Simulation summary

Task: estimate the hybrid DFT (HSE06) result for the (11-20) surface of LaInO3 (lanthanum indium oxide) (space group No. 185) (InO2-terminated, with La2O2 beneath, from the bulk band edges).
Answer: electron affinity χ 2.88 eV

Task: estimate the r2SCAN+U result for the (221) surface of Sc2CrF8 (space group No. 12) (terminated by F (out of ScF), with CrF (out of CrF2) and 2 F beneath, from the bulk band edges).
Answer: electron affinity χ 2.95 eV

Q: What does hybrid DFT (HSE06) give for the (100) surface of C10H18Cu2N4O10 (space group P-1) (ending in H (out of CuH2C) over H (out of HO2), N (out of NH), H (out of NH), 2 O (out of HO2), CuHC (out of CuH2C) and H, from the bulk band edges)?
A: The electron affinity χ is 2.53 eV.

Q: What does DFT (r2SCAN) give for the (11-20) surface of CdGa4As4Se (space group No. 160) (CdGa4As4Se-terminated, with CdGa4As4Se beneath, from the bulk band edges)?
A: The electron affinity χ is 4.44 eV.

Q: What does hybrid DFT (HSE06) give for the (001) surface of VO3 (space group C2/m) (ending in 2 O over 2 V, from the bulk band edges)?
A: The electron affinity χ is 6.64 eV.

Task: estimate the r2SCAN+rVV10 result for the (111) surface of C18H32MnN2O8P2 (space group No. 2) (terminated by a half layer of H, with H beneath, from the bulk band edges).
Answer: electron affinity χ 3.09 eV

Q: What does hybrid DFT (HSE06) give for the (111) surface of rock-salt cadmium monosulfide (space group No. 225) (terminated by a half layer of S, with Cd beneath, from the bulk band edges)?
A: The electron affinity χ is 5.87 eV.
As measured, CdS (P63mc) has an electron affinity of 4.8 eV (single crystal, photoemission).

Task: estimate the DFT (r2SCAN) result for the (02-21) surface of Ba3CaPdO6 (space group No. 167) (O-terminated, with O and Ba beneath, from the bulk band edges).
Answer: electron affinity χ 2.14 eV

Q: What does r2SCAN+rVV10 give for the (110) surface of Ag2Ga2TeSe3 (space group No. 5) (Se-terminated, with Ga beneath, from the bulk band edges)?
A: The electron affinity χ is 4.87 eV.

Task: estimate the DFT (r2SCAN) result for the (010) surface of Ba2V2O7 (space group P-1) (ending in O over VO, from the bulk band edges).
Answer: electron affinity χ 3.23 eV

Task: estimate the hybrid DFT (HSE06) result for the (10-17) surface of Ba6SnNb4O18 (space group No. 166) (BaO-terminated, with O and Ba beneath, from the bulk band edges).
Answer: electron affinity χ 1.20 eV

Q: What does hybrid DFT (HSE06) give for the (001) surface of Ga2TiO5 (space group Cmcm) (ending in Ga over O, from the bulk band edges)?
A: The electron affinity χ is 2.85 eV.

Q: What does hybrid DFT (HSE06) give for the (101) surface of Li2CuO2 (dilithium cuprate) (space group No. 71) (Cu-terminated, with Li beneath, from the bulk band edges)?
A: The electron affinity χ is 2.57 eV.

Q: What does hybrid DFT (HSE06) give for the (11-1) surface of C4H8K2N4NiO10 (space group No. 14) (terminated by K (out of KHO), with O (out of CHON), a half layer of C2O2, H2O2, ON, KHO, C, CHN (out of CHON), HO (out of KHO) and HO beneath, from the bulk band edges)?
A: The electron affinity χ is 1.59 eV.

Q: What does hybrid DFT (HSE06) give for the (001) surface of SrAg2SnSe2S2 (space group No. 5) (terminated by a half layer of Sr, with Se, Ag and SnS beneath, from the bulk band edges)?
A: The electron affinity χ is 3.01 eV.

Q: What does DFT (r2SCAN) give for the (001) surface of Mg4(CN2)N2 (space group Pnma) (ending in Mg over N, from the bulk band edges)?
A: The electron affinity χ is 0.93 eV.

Task: estimate the r2SCAN+U result for the (01-12) surface of CrMoF6 (space group No. 148) (F-terminated, with 2 F beneath, from the bulk band edges).
Answer: electron affinity χ 4.91 eV

Q: What does DFT (r2SCAN) give for the (0001) surface of LaF3 (space group P-3c1) (ending in 3 F over F, from the bulk band edges)?
A: The electron affinity χ is 2.14 eV.

Task: estimate the DFT (r2SCAN) result for the (010) surface of Na3(HSO4)(SO4) (space group P21/c) (ending in half a plane of Na over O, from the bulk band edges).
Answer: electron affinity χ 0.27 eV

Q: What does hybrid DFT (HSE06) give for the (103) surface of Cu2MgSiS4 (space group No. 121) (Cu-terminated, with S beneath, from the bulk band edges)?
A: The electron affinity χ is 3.05 eV.

Task: estimate the hybrid DFT (HSE06) result for the (110) surface of ZnNi9O10 (space group No. 2) (ZnNi4O5-terminated, with Ni5O5 beneath, from the bulk band edges).
Answer: electron affinity χ 1.50 eV

Q: What does hybrid DFT (HSE06) give for the (100) surface of MgZn3O4 (space group No. 31) (Zn2O2-terminated, with MgZnO2 beneath, from the bulk band edges)?
A: The electron affinity χ is 4.14 eV.

Task: estimate the DFT (r2SCAN) result for the (11-22) surface of BaPdWO6 (space group No. 149) (terminated by a half layer of O, with O, a half layer of O and BaPdW beneath, from the bulk band edges).
Answer: electron affinity χ 4.88 eV

Q: What does hybrid DFT (HSE06) give for the (01-12) surface of InF3 (indium trifluoride) (space group No. 167) (terminated by a half layer of F, with F and In beneath, from the bulk band edges)?
A: The electron affinity χ is 6.03 eV.

Task: estimate the hybrid DFT (HSE06) result for the (101) surface of MgGaVO4 (space group No. 74) (terminated by a half layer of O, with MgV2 beneath, from the bulk band edges).
Answer: electron affinity χ 3.36 eV

Q: What does hybrid DFT (HSE06) give for the (10-2) surface of SrZnV2O7 (space group No. 14) (O-terminated, with O and O beneath, from the bulk band edges)?
A: The electron affinity χ is 4.07 eV.

Q: What does hybrid DFT (HSE06) give for the (110) surface of Ag3InAl2Se6 (space group No. 82) (Se-terminated, with Ag3Al3Se4 beneath, from the bulk band edges)?
A: The electron affinity χ is 4.48 eV.

Q: What does r2SCAN+rVV10 give for the (11-20) surface of Eu4OBr6 (space group P63mc) (ending in Br (out of EuBr2) over EuBr (out of EuBr2) and Eu2OBr2, from the bulk band edges)?
A: The electron affinity χ is 2.14 eV.

Task: estimate the hybrid DFT (HSE06) result for the (011) surface of SrCaYRuO6 (space group No. 7) (terminated by a half layer of Y, with O beneath, from the bulk band edges).
Answer: electron affinity χ 1.03 eV

Task: estimate the r2SCAN+U result for the (10-1) surface of Fe(SO4)F (iron(III) sulfate fluoride) (space group No. 15) (O-terminated, with FeSO2F beneath, from the bulk band edges).
Answer: electron affinity χ 6.20 eV

Q: What does r2SCAN+U give for the (110) surface of Ge2MoO6 (space group No. 15) (Ge-terminated, with 3 O beneath, from the bulk band edges)?
A: The electron affinity χ is 5.21 eV.

Q: What does DFT (r2SCAN) give for the (0001) surface of ilmenite silver metaantimonate (Ag-terminated, with 3 O beneath, from the bulk band edges)?
A: The electron affinity χ is 4.85 eV.